Al3As2Sb (P3m1), (0001) plane strained biaxially by +1% / PET-MAD-S 1.6 (machine-learned potential) / lattice thermal conductivity (κxx + κyy + κzz)/3 at room temperature 37.28 W m-1 K-1 / lattice thermal conductivity κ⊥ (normal to c) at room temperature 42.64 W m-1 K-1 / κL along the c axis at room temperature 26.57 W m-1 K-1 / directionally averaged lattice thermal conductivity at room temperature without isotope scattering 37.81 W m-1 K-1
Ga2AlP2Sb (P3m1), at 6 GPa / PET-MAD-S 1.6 (machine-learned potential) / lattice thermal conductivity (κxx + κyy + κzz)/3 at room temperature 21.20 W m-1 K-1 / lattice thermal conductivity κ⊥ (normal to c) at room temperature 25.30 W m-1 K-1 / κL along the c axis at room temperature 12.99 W m-1 K-1 / directionally averaged lattice thermal conductivity at room temperature without isotope scattering 21.56 W m-1 K-1
GaAlB2N4 (R3m), -1% biaxial strain in the (0001) plane / PET-OMAD-S (machine-learned potential) / lattice thermal conductivity (κxx + κyy + κzz)/3 at room temperature 51.95 W m-1 K-1 / lattice thermal conductivity κ⊥ (normal to c) at room temperature 66.26 W m-1 K-1 / directionally averaged lattice thermal conductivity at room temperature without isotope scattering 54.80 W m-1 K-1
ordered Mg0.5Zn0.5S0.5Se0.5 (P63mc) / r2SCAN meta-GGA / lattice thermal conductivity (κxx + κyy + κzz)/3 at room temperature 14.58 W m-1 K-1 / lattice thermal conductivity κ⊥ (normal to c) at room temperature 16.57 W m-1 K-1 / κL along the c axis at room temperature 10.60 W m-1 K-1 / directionally averaged lattice thermal conductivity at room temperature without isotope scattering 15.28 W m-1 K-1
GaAl2N3 (I-4m2) / PET-OMat-S+D3(BJ) (machine-learned potential) / lattice thermal conductivity (κxx + κyy + κzz)/3 at room temperature 119.9 W m-1 K-1 / lattice thermal conductivity κ⊥ (normal to c) at room temperature 141.4 W m-1 K-1 / directionally averaged lattice thermal conductivity at room temperature without isotope scattering 126.1 W m-1 K-1
Ag3VSe4 (P-43m) / r2SCAN meta-GGA (remark: doubtful) / lattice thermal conductivity (κxx + κyy + κzz)/3 at room temperature 1.302 W m-1 K-1 / directionally averaged lattice thermal conductivity at room temperature without isotope scattering 1.304 W m-1 K-1
LiMgTlO3 (Imm2) / r2SCAN meta-GGA / lattice thermal conductivity (κxx + κyy + κzz)/3 at room temperature 6.704 W m-1 K-1 / directionally averaged lattice thermal conductivity at room temperature without isotope scattering 6.725 W m-1 K-1
ordered Mg0.4Cd0.2Zn0.4O (R-3m), uniaxially strained by -0.75% along [1-100] / r2SCAN meta-GGA (remark: doubtful: the result may have an error that comes from the set-up or the analysis) / lattice thermal conductivity (κxx + κyy + κzz)/3 at room temperature 6.958 W m-1 K-1 / lattice thermal conductivity κ⊥ (normal to c) at room temperature 7.862 W m-1 K-1 / κL along the c axis at room temperature 5.150 W m-1 K-1 / directionally averaged lattice thermal conductivity at room temperature without isotope scattering 7.089 W m-1 K-1
chalcopyrite-type CuPN2, uniaxially strained by +2.25% along [110] / DFT (PBEsol) (remark: doubtful: two programs disagree under PBEsol) / lattice thermal conductivity (κxx + κyy + κzz)/3 at room temperature 11.22 W m-1 K-1 / lattice thermal conductivity κ⊥ (normal to c) at room temperature 10.64 W m-1 K-1 / directionally averaged lattice thermal conductivity at room temperature without isotope scattering 11.26 W m-1 K-1
2H-tungsten diselenide, under 1.5 GPa / PET-OMat-S+D3(BJ) (machine-learned potential) / lattice thermal conductivity (κxx + κyy + κzz)/3 at room temperature 35.52 W m-1 K-1 / lattice thermal conductivity κ⊥ (normal to c) at room temperature 51.05 W m-1 K-1 / κL along the c axis at room temperature 4.466 W m-1 K-1 / directionally averaged lattice thermal conductivity at room temperature without isotope scattering 39.02 W m-1 K-1; vs expt.: WSe2 (P63/mmc) at ambient pressure: thermal conductivity = 2 W/(m K) (along c, bulk), thermal conductivity = 40 W/(m K) (in the basal plane, 295 K, time-domain thermoreflectance), thermal conductivity = 2.45 W/(m K) (along c, 295 K, time-domain thermoreflectance)
NaMgBN2 (I-4m2) / DFT (PBEsol) (remark: doubtful) / lattice thermal conductivity (κxx + κyy + κzz)/3 at room temperature 7.537 W m-1 K-1 / lattice thermal conductivity κ⊥ (normal to c) at room temperature 9.265 W m-1 K-1 / κL along the c axis at room temperature 4.080 W m-1 K-1 / directionally averaged lattice thermal conductivity at room temperature without isotope scattering 7.579 W m-1 K-1
BaSr2Mg6N6 (P-31m) / PET-OMat-S+D3(BJ) (machine-learned potential) / lattice thermal conductivity (κxx + κyy + κzz)/3 at room temperature 5.990 W m-1 K-1 / lattice thermal conductivity κ⊥ (normal to c) at room temperature 6.800 W m-1 K-1 / κL along the c axis at room temperature 4.368 W m-1 K-1 / directionally averaged lattice thermal conductivity at room temperature without isotope scattering 6.064 W m-1 K-1
ScInGaN3 (P3m1), under 3 GPa / PET-MAD-S 1.6 (machine-learned potential) / lattice thermal conductivity (κxx + κyy + κzz)/3 at room temperature 6.830 W m-1 K-1 / lattice thermal conductivity κ⊥ (normal to c) at room temperature 6.919 W m-1 K-1 / κL along the c axis at room temperature 6.653 W m-1 K-1 / directionally averaged lattice thermal conductivity at room temperature without isotope scattering 6.845 W m-1 K-1
SnGe5 (P3m1) / PET-OMat-S (machine-learned potential) / lattice thermal conductivity (κxx + κyy + κzz)/3 at room temperature 19.36 W m-1 K-1 / lattice thermal conductivity κ⊥ (normal to c) at room temperature 21.10 W m-1 K-1 / κL along the c axis at room temperature 15.89 W m-1 K-1 / directionally averaged lattice thermal conductivity at room temperature without isotope scattering 21.05 W m-1 K-1
rock-salt aluminum nitride / PET-OMAD-S+D3(BJ) (machine-learned potential) / lattice thermal conductivity (κxx + κyy + κzz)/3 at room temperature 78.19 W m-1 K-1 / directionally averaged lattice thermal conductivity at room temperature without isotope scattering 78.27 W m-1 K-1; vs expt.: AlN (wurtzite, P63mc): thermal conductivity = 2.85 W/(cm K) (300 K, highest measured value)
ordered LiMgAs0.5P0.5 (P-4m2), (1+1) SL / r2SCAN meta-GGA / lattice thermal conductivity (κxx + κyy + κzz)/3 at room temperature 7.816 W m-1 K-1 / lattice thermal conductivity κ⊥ (normal to c) at room temperature 8.063 W m-1 K-1 / κL along the c axis at room temperature 7.323 W m-1 K-1 / directionally averaged lattice thermal conductivity at room temperature without isotope scattering 7.998 W m-1 K-1
fluorite-type strontium chloride (Fm-3m) / r2SCAN meta-GGA / lattice thermal conductivity (κxx + κyy + κzz)/3 at room temperature 2.908 W m-1 K-1 / directionally averaged lattice thermal conductivity at room temperature without isotope scattering 2.931 W m-1 K-1; vs expt.: thermal conductivity = 2.3 W/(m K) (300 K)
ZnAl2Te4 (I-4) / PET-OMat-S (machine-learned potential) / lattice thermal conductivity (κxx + κyy + κzz)/3 at room temperature 4.909 W m-1 K-1 / lattice thermal conductivity κ⊥ (normal to c) at room temperature 4.787 W m-1 K-1 / κL along the c axis at room temperature 5.153 W m-1 K-1 / directionally averaged lattice thermal conductivity at room temperature without isotope scattering 5.048 W m-1 K-1
ordered AgIn0.5Ga0.5O2 (R-3m), (2+2) SL / PET-OMAD-S+D3(BJ) (machine-learned potential) / lattice thermal conductivity (κxx + κyy + κzz)/3 at room temperature 12.49 W m-1 K-1 / lattice thermal conductivity κ⊥ (normal to c) at room temperature 11.37 W m-1 K-1 / κL along the c axis at room temperature 14.73 W m-1 K-1 / directionally averaged lattice thermal conductivity at room temperature without isotope scattering 12.57 W m-1 K-1
MgO (magnesium oxide) (R-3m) / PET-MAD-S 1.6 (machine-learned potential) / lattice thermal conductivity (κxx + κyy + κzz)/3 at room temperature 18.33 W m-1 K-1 / lattice thermal conductivity κ⊥ (normal to c) at room temperature 21.51 W m-1 K-1 / κL along the c axis at room temperature 11.96 W m-1 K-1 / directionally averaged lattice thermal conductivity at room temperature without isotope scattering 19.92 W m-1 K-1; vs expt.: MgO (Fm-3m): thermal conductivity = 52 W/(m K) (300 K, handbook value), thermal conductivity = 53 W/(m K) (300 K, time-domain thermoreflectance), thermal conductivity = 38 W/(m K) (polycrystal, 311 K, spectroscopically pure)
Mg2ZnO3 (I4/mmm), +2.4% uniaxial strain along [110] / r2SCAN meta-GGA / lattice thermal conductivity (κxx + κyy + κzz)/3 at room temperature 18.68 W m-1 K-1 / lattice thermal conductivity κ⊥ (normal to c) at room temperature 21.00 W m-1 K-1 / directionally averaged lattice thermal conductivity at room temperature without isotope scattering 19.18 W m-1 K-1
GeSi5 (Imm2), at 4 GPa / PET-OMAD-S (machine-learned potential) / lattice thermal conductivity (κxx + κyy + κzz)/3 at room temperature 44.27 W m-1 K-1 / directionally averaged lattice thermal conductivity at room temperature without isotope scattering 47.69 W m-1 K-1
LiTiRhSn (F-43m) / r2SCAN meta-GGA / lattice thermal conductivity (κxx + κyy + κzz)/3 at room temperature 12.69 W m-1 K-1 / directionally averaged lattice thermal conductivity at room temperature without isotope scattering 13.27 W m-1 K-1
ordered In0.5Al0.5P0.5As0.5 (Pmm2), (001) plane strained biaxially by +2% / PET-OMAD-S (machine-learned potential) / lattice thermal conductivity (κxx + κyy + κzz)/3 at room temperature 21.57 W m-1 K-1 / directionally averaged lattice thermal conductivity at room temperature without isotope scattering 21.62 W m-1 K-1